Task: estimate the BLYP result for LaFe4Sb12 [Im-3].
Answer: elastic constant C33 150 GPa, elastic constant C44 40.9 GPa and elastic constant C66 40.9 GPa

Q: What does r2SCAN+D3 give for PtAs2 [Pa-3]?
A: The bulk modulus is 160 GPa.
As measured, PtAs2 (Pa-3) has a bulk modulus of 224 GPa (cubic pyrite, powder, synchrotron X-ray diffraction in diamond anvil cell).

Q: What does r2SCANh give for chalcopyrite AgAlTe2?
A: The calculated band gap is 2.2 eV.
In the lab, it shows a band gap of 2.27 eV (300 K, room-temperature measurement quoted from Tell et al.).

Q: What does DFT-HSE06 give for EuSe2 [I4/mcm]?
A: The volume is 27 Å³ per atom.